DFT results

pyrochlore AgSbO3, r²SCAN-relaxed geometry by LAK → theoretical minimum direct band gap 1.21 eV [experiment: band gap 2.3 eV (powder, spectroscopic ellipsometry)]